Simulation summary

| Crystal | Symmetry | System | experimental value | Method | Remark | Result |
|---|---|---|---|---|---|---|
| CdMg₃O₈Zn₄ | No. 6 | at 3 GPa | - | PET-OMAD-S+D3(BJ) (machine-learned potential) | - | average volume per atom 11.8 Å3/atom |
| AsGa₃Sb₂ | No. 156 | biaxial ε∥ = +1%, (0001) plane | - | DFT (LDA) | - | strain energy 1.961 meV per atom; average in-plane normal stress (+ tensile, − compressive) 1.288 GPa |
| SiGe3 | P3m1 | +0.75% biaxial strain in the (0001) plane | - | PBEsol0 | - | calculated bandgap 1.50 eV |
| K2AuGaI6 | P4/mmm | on the lattice of K2AuInI6 | - | DFT-PBE | - | mean distance to the closest neighbouring atom 3.146 Å; average distance from the Ga site to its 6 nearest neighbors 2.910 Å |
| PtSSe | - | sheet, biaxial in-plane strain ε = -1% | - | DFT-PBEsol | doubtful | ionization potential (IP) 6.33 eV |
| MgO₄Zn₃ | No. 8 | biaxial ε∥ = -2.4%, (100) plane | - | DFT-PBEsol | - | strain energy 9.137 meV per atom; average in-plane normal stress (+ tensile, − compressive) -5.261 GPa |
| Rh2Ni | P-3m1 | - | - | MACE-MPA-0 (machine-learned potential) | without LO-TO splitting | ω_max(Γ) 248 cm^-1 |
| YTaO4 | I-4m2 | on the lattice of ScTaO4 | - | vdW-DF2 | doubtful | electron effective mass 0.46 mₑ |
| alpha-PbO2-type SnO2 | Pbcn | +1% biaxial strain in the (010) plane | - | PET-MAD-S 1.6 (machine-learned potential) | - | strain energy 2.248 meV per atom; average in-plane normal stress (+ tensile, − compressive) 3.123 GPa |
| Sc3Mn3Sn2 | P-6m2 | - | - | DFT-PBE | - | ΔHf -0.09 eV/atom |
| Cd6SeTe5 | P-3m1 | - | - | DFT-PBEsol | - | density 7.333 g/cm^3; mean distance to the closest neighbouring atom 2.955 Å; a-axis length 4.179 Å; c 20.83 Å; average distance from the Cd site to its 6 nearest neighbors 2.973 Å |
| Al₄AsSb₃ | No. 215 | - | - | MACE-MPA-0 (machine-learned potential) | - | bulk modulus B 56 GPa |
| Al₃In₃N₈Sc₂ | No. 35 | sheared by +1.5% between the [100] and [001] axes | - | DFT-PBE | - | strain energy 0.798 meV per atom; stress in shear 1.267 GPa |
| Ga₁₀Ni₂ScY | No. 47 | - | - | optB88-vdW | - | density of states N(E) averaged over approximately EF ± 0.4 eV 0.396 states/eV per atom |
| 6H-carborundum | No. 186 | relaxed from P63mc | density = 3.21 g/cm³ (6H), a = 3.081, c = 15.117 Å (6H) | DFT-r2SCAN | - | density 3.224 g/cm^3; mean distance to the closest neighbouring atom 1.885 Å; a-axis length 3.078 Å; c 15.10 Å; shortest interatomic distance involving Si 1.884 Å |
| Cs2HfI6 | Fm-3m | +3% biaxial strain in the (110) plane | unstrained Cs2HfI6 (Fm-3m): volume = 43.46 Å³/atom (diffraction) | PET-OMAD-S (machine-learned potential) | - | average volume per atom 44.3 Å3/atom |
| B₂LaO₆Sc | No. 148 | +1.5% uniaxial strain parallel to [11-20] | - | vdW-DF-C09 | - | strain energy 1.266 meV per atom; uniaxial stress (+ tensile, − compressive) 2.391 GPa |
| SrCuCrF6 | P-31c | - | - | PBE+U | - | calculated Eg sampled on the k-grid (possibly larger than the full-zone gap, set to 0 when less than 0.1 eV) 0.59 eV |
| half-Heusler yttrium platinum bismuth | - | - | - | MACE-MPA-0 (machine-learned potential) | - | average volume per atom 25.5 Å3/atom |
| Al₂Co | No. 164 | at 2 GPa | - | MACE-MPA-0 (machine-learned potential) | - | lowest optical-branch frequency at the BZ center (negative for an imaginary mode) 164.9 cm^-1 |
| Cr3S4-type tricobalt tetraselenide | - | - | volume = 16.29 Å³/atom (diffraction) | DFT-PBEsol | - | average volume per atom 15.3 Å3/atom |
| PSe₃Y₄ | No. 221 | - | - | PET-MAD-S 1.6 (machine-learned potential) | - | lowest optical-branch frequency at the BZ center (negative for an imaginary mode) 50.75 cm^-1 |
| MoO₁₂W₃ | No. 123 | biaxial ε∥ = +2%, (110) plane | - | DFT-PBEsol | doubtful: the gap is so narrow that the bands may be crossed or inverted | calculated minimum direct band gap 0.225 eV |
| AuNiO2 | P63/mmc | +1.5% uniaxial strain along [1-100] | - | DFT-PBEsol | - | density of states N(E) averaged over approximately EF ± 0.2 eV 0.529 states/eV per atom; spin polarization P close to the Fermi level 58.75 %; largest atomic spin magnetic moment 0.652 μB; strain energy 0.728 meV per atom; uniaxial stress (+ tensile, − compressive) 1.726 GPa |
| Au₂MnSnY | No. 136 | - | - | DFT-PBE | - | largest atomic spin magnetic moment 4.010 μB |
| NbO₆Rb₂Sb | No. 225 | - | - | DFT-HSE06 | - | calculated bandgap 3.49 eV |
| nickel | - | - | volume = 10.94 Å³/atom (diffraction) | DFT-PBEsol | - | average volume per atom 10.4 Å3/atom |
| CoCu | No. 187 | biaxial ε∥ = -2.4%, (11-20) plane | - | SevenNet-l3i5 (machine-learned potential) | - | strain energy 12.22 meV per atom; average in-plane normal stress (+ tensile, − compressive) -6.651 GPa |
| IrNi3Ge2Si2 | Pm | +2% biaxial strain in the (001) plane | - | revPBE | - | calculated bandgap 0.00 eV |
| C₅Zr₆ | No. 12 | - | - | rSCAN | doubtful: it includes the strain energy of another functional's geometry | ΔHf -1.04 eV/atom |
| HfMoO₅ | No. 12 | -2.4% uniaxial strain parallel to [100] | - | DFT-PBE | - | calculated minimum direct band gap 1.839 eV |
| PdCoOS | R3m | -1.2% uniaxial strain along [0001] | - | AM05 | - | average volume per atom 12.6 Å3/atom |